Calculated properties

crystal & space group & theory & remark & result & measured \\
\hline
KY(TeO3)2 & Pnma, no. 62 & vdW-DF2 & - & a-axis lattice constant 13.881 Å; unit cell dimension b 6.140 Å; unit-cell parameter c 8.885 Å & a = 13.563, b = 5.991, c = 8.56 Å (298 K, diffraction, on the paper's own axes) \\
Cd4As2Br3 & Pa-3, no. 205 & HSE06+D3 & - & a-axis lattice constant 12.537 Å & a = 12.625 Å (150 K, diffraction) \\
RuSe2 & Pa-3 & HSE06+D3 & - & a-axis lattice constant 5.863 Å & a = 5.935 Å (diffraction) \\
Cd4P2I3 & Pbca, no. 61 & DFT (PBE) & - & a-axis lattice constant 12.781 Å; unit cell dimension b 13.213 Å; unit-cell parameter c 12.894 Å & a = 12.654, b = 12.89, c = 12.725 Å (diffraction, on the paper's own axes) \\
molybdite (MoO3) & - & PBE+D3 & D3 may have made this false & a-axis lattice constant 14.503 Å; unit cell dimension b 3.674 Å; unit-cell parameter c 3.919 Å & a = 3.958, b = 13.864, c = 3.698 Å (orthorhombic layered alpha, powder XRD, on the paper's own axes) \\
cristobalite-type BPO4 & - & HSE06 hybrid DFT & - & a-axis lattice constant 4.393 Å; unit-cell parameter c 6.658 Å & a = 4.345, c = 6.641 Å (powder, 295 K, X-ray diffraction) \\
β-SrCN2 & - & HSE06 hybrid DFT & - & a-axis lattice constant 3.988 Å; unit-cell parameter c 15.050 Å & a = 3.973, c = 15.028 Å (293 K, diffraction) \\
KTA (KTiO(AsO4)) & - & revPBE+D3 & - & a-axis lattice constant 13.192 Å; unit cell dimension b 6.627 Å; unit-cell parameter c 10.755 Å & a = 13.103, b = 6.558, c = 10.746 Å (293 K, diffraction, on the paper's own axes) \\
spinel CdCr2S4 & Fd-3m & PBE+D3 & D3 may have made this false & a-axis lattice constant 10.175 Å & a = 10.21 Å (spinel) \\
BaGa2Si2O8 & C2/c & DFT (PBEsol) & - & a-axis lattice constant 13.488 Å; unit cell dimension b 13.245 Å; unit-cell parameter c 8.729 Å; unit-cell angle β 100.80 degrees & - \\
CsMnBr3 & P6_3/mmc, no. 194 & revPBE & - & a-axis lattice constant 8.147 Å; unit-cell parameter c 6.683 Å & a = 7.609 Å (CsNiCl3 type) \\
covellite CuS & P63/mmc & r²SCAN+D3 & - & a-axis lattice constant 3.749 Å; unit-cell parameter c 16.217 Å & a = 3.792, c = 16.34 Å (covellite) \\
CsTa3O6(SeO3)2 & P-3m1, no. 164 & optB88-vdW & - & a-axis lattice constant 5.591 Å; unit-cell parameter c 10.454 Å & a = 5.515, c = 10.571 Å (293 K, diffraction) \\
BiCuOSe & P4/nmm, no. 129 & rev-vdW-DF2 & - & a-axis lattice constant 3.934 Å; unit-cell parameter c 9.018 Å & a = 3.926, c = 8.925 Å (tetragonal layered, XRD refinement) \\
LiOH & P4/nmm, no. 129 & HSE06 hybrid DFT & - & a-axis lattice constant 3.525 Å; unit-cell parameter c 4.564 Å & a = 3.549, c = 4.334 Å (tetragonal, single crystal, single-crystal neutron diffraction) \\
Li3N & P6/mmm, no. 191 & LAK & - & a-axis lattice constant 3.607 Å; unit-cell parameter c 3.854 Å & a = 3.665, c = 3.889 Å \\